Computed values

Compound & Space group & System & Method & Result & experiment \\
\hline
alpha-aluminium trifluoride & - & - & GGA-PBEsol & crystallographic density D$_{x}$ 3.116 g/cc; mean nearest-neighbor separation 1.810 Å; a 4.976 Å; c-axis lattice parameter 12.52 Å; average distance from the Al site to its 6 nearest neighbors 1.810 Å & density = 3.1 g/cm³ (trigonal), a = 4.925, c = 12.448 Å (diffraction) \\
hcp Cu & P63/mmc & -0.8% biaxial strain in the (0001) plane & r2SCAN+rVV10 & DOS within ~0.2 eV of E$_{F}$ 0.306 states/eV per atom; average electron speed at the Fermi level 10.52 10⁵ m/s; E$_{strain}$ 1.757 meV/atom; average in-plane normal stress (+ tensile, − compressive) -2.714 GPa & - \\